| crystal | space group | case | expt. | method | result |
|---|---|---|---|---|---|
| TiCuSiAs | P4/nmm | - | - | r2SCAN+rVV10 | calculated bandgap energy 0.00 eV |
| Ba2BiSb2 | Immm, no. 71 | - | volume = 36.55 Å³/atom (293 K, diffraction) | r2SCAN+rVV10 | volume per atom 36.6 Å³ per atom |
| Zr2HIBr5 | Pm, no. 6 | - | - | optB86b-vdW | volume per atom 29.4 Å³ per atom |
| ordered Cs0.5Rb0.5CuO | Amm2, no. 38 | - | - | r2SCAN+rVV10 | calculated smallest direct band-gap energy E_g,dir 1.23 eV |
| KNa2Bi | Fm-3m, no. 225 | - | - | r²SCAN | net magnetic moment μ 0.00 μ_B/atom |
| CuGe2P2 | P1, no. 1 | - | - | r²SCAN | net magnetic moment μ 0.00 μ_B/atom |
| Si6B2As4O21 | P3, no. 143 | - | - | r²SCAN | volume per atom 14.4 Å³ per atom |
| ordered Ge0.875Si0.125AsSe | Fdd2, no. 43 | gap: HSE06, wavelength: 589, thickness: 500 | - | r2SCAN+rVV10 with independent particles and HSE06's gap | polarization-dependent absorption edge shift 0.01 eV; α at λ = 589 nm 0.00 per μm; maximum theoretical power conversion efficiency (PCE) of a solar absorber layer 500 nm thick 12.9 %; electronic contribution to the relative permittivity at the independent-particle level 8.80 |
| RhTe6Br3 | R-3c, no. 167 | - | - | G0W0@r2SCAN (with r2SCAN's spin-orbit coupling added) | minimum vertical band gap from one-shot GW with spin-orbit coupling 1.72 eV; calculated difference between the direct and fundamental band gaps (G0W0+SOC) 0.23 eV |
| Cu3MgS8 | R-3 | - | - | r²SCAN | optical transmission window width above the lowest-energy plasmon 0.00 eV; width of the photon-energy range with indefinite permittivity 0.00 eV; C*_ab 21; CIE L* 45; a* -6; b* -20 |
| MgAu2P4 | I41/a, no. 88 | - | - | r²SCAN | ΔH_f -0.18 eV atom⁻¹ |
| Li8Ba | P-3m1, no. 164 | - | - | r²SCAN | calculated bandgap energy 0.00 eV |
| Ca4SnS5 | I4/mmm | - | - | HSE06 | volume per atom 23.5 Å³ per atom |
| Ac3IrPt2Sn3 | P-62m, no. 189 | - | - | r²SCAN | ΔH_f -1.03 eV atom⁻¹ |
| La3GeI5 | P21/m, no. 11 | - | - | HSE06+D3 | net magnetic moment μ 0.00 μ_B/atom |
| NbTeSe | P3m1, no. 156 | - | - | r²SCAN | ΔH_f -0.72 eV atom⁻¹ |